First-principles data

PBEsol predicts that Sc2AgAl (#123) (on the lattice of Sc2CuAl) has a mean density of states in a window of roughly ±0.2 eV centred on EF of 0.674 states/eV per atom, an avg. Fermi velocity vF of 3.085 10⁵ m/s, an isotropically averaged Drude plasma energy of 3.806 eV, an in-plane Drude plasma frequency of 3.672 eV, a Drude ħω_p (c-axis component) of 4.061 eV and a direction-averaged resistivity scaling figure of merit (ρ0λ) of 14.41 10⁻¹⁶ Ω m². PBEsol gives Ta2V2CN3 (#25) a lowest zone-center optical phonon frequency (negative if imaginary) of 126.5 cm^-1, an electron-phonon coupling strength λ of 0.350 and an electron mean free path (EMFP) at 300 K of 6.067 nm. HSEsol gives Ni3Sn-type Mn3Sn a net magnetization of 3.14 Bohr magnetons per atom. DSH predicts that polar orthorhombic zirconia (-0.5% biaxial strain in the (010) plane) has a computed minimum vertical band gap of 6.656 eV. In experiments on unstrained ZrO2 (monoclinic, P21/c), the smallest direct gap is 5.3 eV (electron energy loss spectroscopy). PBEsol gives AlIn5N6 (R3) a volume of 14.5 Å³ per atom. r2SCAN+D3(BJ) predicts that Pb2MgI6 (#162) has an electron effective mass of 0.42 m₀. PBEsol gives SnGe (I212121) a volume of 28.6 Å³ per atom. r²SCAN gives Pd2Cu3 (C2/m) a heat of formation of -0.11 eV per atom. HSE06 predicts that MnRu2Bi (#71) has a mean density of states in a window of roughly ±0.4 eV centred on EF of 0.370 states/eV per atom, a spin polarisation in the vicinity of the Fermi level of 55.97 % and a largest single-site spin moment (m_max) of 4.241 μ_B. r²SCAN predicts that SrNbNO2 (P4mm) (+1.5% shear strain between [100] and [001]) (remark: without LO-TO splitting) has a top zone-centre optical mode of 834 cm^-1. HSE06 predicts that Sc3RuLiAg (I4/mmm) has a mean density of states in a window of roughly ±0.4 eV centred on EF of 0.569 states/eV per atom, a G_VRH of 36.37 GPa, an aggregate Young's modulus Y (VRH) of 93.72 GPa, a highest Γ-point phonon frequency of the simulation cell of 375.0 cm^-1, a formation energy referenced to the P4/mmm phases of Sc3RuAg2 and Sc3RuLi2 of -23.39 meV atom⁻¹ and a Poisson's ratio from the Hill-averaged bulk and shear moduli of 0.288. r2SCAN+D3(BJ) predicts that Se5S3 (P1) has a hole eff. mass (directional harmonic avg.) of 0.892 m₀, a highest Γ-point phonon frequency of the simulation cell of 417.2 cm^-1 and an alloy formation energy referenced to the C2221 phases of sulfur and selenium of 23.17 meV atom⁻¹. BEEF-vdW gives Li3MoSe3F3 (#146) a heat of formation of -1.67 eV per atom. HSE06 gives strontium hafnate (#167) a D_calc of 7.686 g cm⁻³, a mean distance to the closest neighbouring atom of 2.164 angstrom, a unit cell dimension a of 5.779 angstrom, a lattice parameter c of 14.08 angstrom and a mean distance between the hafnium site and the 6 closest atoms of 2.068 angstrom. Experiment gives SrHfO3 (orthorhombic perovskite, Pnma) a density of 7.6 g/cm³. PBEsol gives Na2PdH6 (#225) (+3% uniaxial strain along [001]) a static dielectric constant of 7.7. r2SCAN+D3(BJ) predicts that Rb4H4TeS3 (#8) has a computed minimum vertical band gap of 1.589 eV. r²SCAN gives AuInS2 (R-3m) a volume of 23.8 Å³ per atom. r²SCAN predicts that Nb2Ni4Al3Ge3 (#139) (remark: without LO-TO splitting) has a top zone-centre optical mode of 333 cm^-1. PBEsol predicts that ordered Mg0.6Zn0.4O (#12) (-0.75% biaxial strain in the (010) plane) has a volume of 9.4 Å³ per atom. HSE06 gives Ti2Hf5C7 (R3m) a volume of 15.0 Å³ per atom. r²SCAN predicts that Sr4SbBiO (#107) has a heat of formation of -1.77 eV per atom. r²SCAN gives ordered Mg0.5Cd0.5S0.5Se0.5 (#156) (at 8 GPa) (remark: without LO-TO splitting) a top zone-centre optical mode of 387 cm^-1. PBEsol predicts that YAlF6 (Fm-3m) has an electron effective mass of 0.61 m₀. HSE12s gives Sr2Zn2Al (Immm) a volume of 27.5 Å³ per atom.